When the zirconium niobium nitride ZrNbN$_2$ in P4/mmm is calculated with r2SCAN meta-GGA, the DOS near E$_F$ (about ±0.2 eV) is 0.415 states/eV per atom and the average Fermi velocity is 8.943 10⁵ m/s.
We ran DFT (PBEsol) on the Li-Mg-Au-Sn compound LiMgAuSn in F-43m (lattice fixed to that of LiMgPdSn) and found that its DOS near E$_F$ (about ±0.2 eV) is 0.147 states/eV per atom, its shear modulus (VRH average) is 29.81 GPa, its aggregate Young's modulus Y (VRH) is 81.58 GPa, its C$_{11}$ is 113.3 GPa, its C$_{12}$ is 98.53 GPa and its C$_{44}$ is 67.98 GPa.
We ran DFT-LDA on ReWS4 in P-6m2 and found that its DOS near E$_F$ (about ±0.2 eV) is 0.579 states/eV per atom.
We ran DFT (PBE) on V3Al in Pm-3n (on the lattice of V3Ga) (remark: doubtful: the average over energy may be far from the value at the Fermi level itself, and can even change the other way) and found that its DOS near E$_F$ (about ±0.2 eV) is 1.744 states/eV per atom.
When the V-Mn-Sn compound V$_3$Mn$_3$Sn$_2$ in Pm (-1% [010] uniaxial strain) is calculated with DFT-LDA, the DOS near E$_F$ (about ±0.2 eV) is 0.992 states/eV per atom, the spin polarization ratio near the Fermi energy is 3.65 % and the maximum site-projected spin moment is 1.300 μB.
In experiments on unstrained Ba2CoWO6 (cubic double perovskite, rock-salt ordered, Fm-3m), the ordered moment is 2 μB (powder, for Co, 2 K, neutron diffraction). We ran DFT (PBEsol) on cubic Ba2CoWO6 in Fm-3m, No. 225 (+0.75% (001) biaxial strain) and found that its DOS near E$_F$ (about ±0.2 eV) is 0.461 states/eV per atom, its spin polarization ratio near the Fermi energy is -99.92 %, its maximum site-projected spin moment is 2.588 μB, its strain energy is 0.612 meV atom⁻¹ and its average in-plane normal stress (+ tensile, − compressive) is 1.233 GPa.
When SnGe in Pmma is calculated with LAK (remark: doubtful), the DOS near E$_F$ (about ±0.2 eV) is 0.055 states/eV per atom.
We ran r2SCAN meta-GGA on CuSiSb$_2$ in P4/mmm (remark: doubtful) and found that its DOS near E$_F$ (about ±0.2 eV) is 0.461 states/eV per atom and its average Fermi velocity is 10.46 10⁵ m/s.
When TaWC2 in P4/mmm is calculated with WC, the DOS near E$_F$ (about ±0.2 eV) is 0.405 states/eV per atom and the average Fermi velocity is 8.287 10⁵ m/s.
When the hafnium tantalum selenide HfTaSe$_4$ in P2/m (+2.4% equibiaxial strain in (100), other strain components zero) is calculated with LAK, the DOS near E$_F$ (about ±0.2 eV) is 0.360 states/eV per atom.
We ran RPBE on Rb$_4$CuPBr$_3$ in P-6m2 (at 1 GPa) and found that its DOS near E$_F$ (about ±0.2 eV) is 0.248 states/eV per atom and its maximum site-projected spin moment is 0.000 μB.
When Si2GeSn in R3m is calculated with revTPSS, the DOS near E$_F$ (about ±0.2 eV) is 0.061 states/eV per atom.
When HgPbSTe in R3m is calculated with DFT (PBEsol), the DOS near E$_F$ (about ±0.2 eV) is 0.247 states/eV per atom and the average Fermi velocity is 4.973 10⁵ m/s.
We ran DFT (PBEsol) on the cobalt indium arsenide Co$_2$InAs in P2$_1$ (lattice fixed to that of Co$_2$InSb) (remark: doubtful: the average over energy may be far from the value at the Fermi level itself, and can even change the other way) and found that its DOS near E$_F$ (about ±0.2 eV) is 0.623 states/eV per atom.
We ran DFT (PBEsol) on the In-Al compound In$_2$Al$_5$ in C2/m and found that its DOS near E$_F$ (about ±0.2 eV) is 0.403 states/eV per atom.
When the niobium tungsten sulfide NbWS$_4$ in Cm is calculated with GFN1-xTB (tight binding), the DOS near E$_F$ (about ±0.2 eV) is 0.711 states/eV per atom, the shear modulus (VRH average) is 23.43 GPa and the aggregate Young's modulus Y (VRH) is 61.84 GPa.
We ran SCAN on Pt$_3$CoGe$_2$Si$_2$ in Pm and found that its DOS near E$_F$ (about ±0.2 eV) is 0.271 states/eV per atom.
We ran PW91 on BaSrHfNbO$_6$ in F-43m and found that its DOS near E$_F$ (about ±0.2 eV) is 0.224 states/eV per atom.
We ran DFT-LDA on Ti3NiSi4 in Pm (-1.5% uniaxial strain along [001]) and found that its DOS near E$_F$ (about ±0.2 eV) is 0.470 states/eV per atom, its strain energy is 0.358 meV atom⁻¹ and its uniaxial stress (+ tensile, − compressive) is -0.657 GPa.
We ran DFT (PBEsol) on Bi in P4/nmm and found that its DOS near E$_F$ (about ±0.2 eV) is 0.563 states/eV per atom and its total energy with respect to the C2/m structure is 9.35 meV atom⁻¹.
We ran AM05 on the Mn-Fe-Pd-Ni compound Mn$_2$Fe$_2$PdNi$_3$ in Pmmm (-1.5% [010] uniaxial strain) and found that its DOS near E$_F$ (about ±0.2 eV) is 1.120 states/eV per atom, its spin polarization ratio near the Fermi energy is -41.82 % and its maximum site-projected spin moment is 3.202 μB.
We ran DFT (PBE) on the hafnium titanium carbide HfTi$_2$C$_3$ in I4/mmm and found that its DOS near E$_F$ (about ±0.2 eV) is 0.143 states/eV per atom, its shear modulus (VRH average) is 174.9 GPa, its aggregate Young's modulus Y (VRH) is 422.3 GPa, its C$_{11}$ is 472.3 GPa, its C$_{12}$ is 137.3 GPa and its C$_{13}$ is 109.5 GPa.
We ran SCAN on Pt$_2$Pd$_3$Ge$_2$Sn$_3$ in P3m1 (at 2 GPa) and found that its DOS near E$_F$ (about ±0.2 eV) is 0.445 states/eV per atom.
When Ca2FeSnO6 in P4/mmm is calculated with DFT (PBEsol) (remark: doubtful), the DOS near E$_F$ (about ±0.2 eV) is 0.120 states/eV per atom and the spin polarization ratio near the Fermi energy is -26.12 %.